First-principles data

| crystal | space group | experimental value | theory | cell volume per atom [Å^3/atom] |
|---|---|---|---|---|
| Mg2VCl6 | C2/m | - | r2SCAN+U+rVV10 | 22.0 |
| Au2SnTe2S | Cmc21 | - | r2SCAN+rVV10 | 28.9 |
| PrRhGe | Pnma | - | r2SCAN meta-GGA | 20.3 |
| cubic K2LiAlF6 | Fm-3m | volume = 12.06 Å³/atom (diffraction) | r2SCAN+rVV10 | 11.7 |